First-principles data

Compound, Space group, Case, experimental value, Functional, Remark, Result
Sc2Nb2AuAg, #2, P-1 order, -, PBE, -, density of states N(E) averaged over approximately EF ± 0.4 eV 0.794 states/eV per atom; total-energy difference E − E(ordered Cm) -6.409 meV per atom
Hf3Pb3C4Ge2, #156, -, -, rev-vdW-DF2, -, density of states N(E) averaged over approximately EF ± 0.4 eV 0.397 states/eV per atom
AlB2P3, #164, -, -, PBE+D3, -, density of states N(E) averaged over approximately EF ± 0.4 eV 0.239 states/eV per atom
AgAuPd2In8, #89, -, -, PBE, doubtful, density of states N(E) averaged over approximately EF ± 0.4 eV 0.368 states/eV per atom
Ba, #139, -, "Ba (Im-3m): shear modulus = 4.84 GPa; Ba (bcc (A2), Im-3m): Poisson's ratio = 0.276; Ba (bcc, Im-3m): Young's modulus = 12.8 GPa (300 K, annealed)", PBEsol, -, density of states N(E) averaged over approximately EF ± 0.4 eV 1.399 states/eV per atom; G_VRH 6.39 GPa; Young's modulus E in the Hill approximation 15.63 GPa; total energy with respect to the body-centered cubic phase -4.70 meV per atom; νH 0.224
MnTe2, Pa-3, "+3% biaxial strain in the (110) plane, other dimensions held", "unstrained MnTe2 (Pa-3): ordered moment = 4.28 μB (for Mn, at 4 K)", PBE, -, density of states N(E) averaged over approximately EF ± 0.4 eV 0.681 states/eV per atom; spin polarization ratio near the Fermi energy -11.61 %; largest single-site spin moment (m_max) 3.522 μ_B; average in-plane stress (tensile positive) 2.978 GPa
AuNiSn2, #156, -, -, r2SCAN, -, density of states N(E) averaged over approximately EF ± 0.4 eV 0.390 states/eV per atom
Hf3Al3C5, P63/mmc, -, -, optB88-vdW, -, density of states N(E) averaged over approximately EF ± 0.4 eV 0.083 states/eV per atom